sodium tetrafluoroberyllate (I-42m, No. 121) was studied in r²SCAN+rVV10, where its E_form equals -3.21 eV/atom.
Within r²SCAN+rVV10, WTe2 (Pnnm) is found to have a net magnetic moment μ of 0.00 Bohr magnetons per atom.
Li3LaBi2 (P-3m1, No. 164) was studied in r2SCAN, where its mean atomic volume equals 24.6 Å³/atom. When Li3LaBi2 (P-3m1) is measured, the volume is 24.06 Å³/atom (200 K, diffraction).
double perovskite La2MgSnO6 was studied in PBE, where its E_form equals -2.78 eV/atom.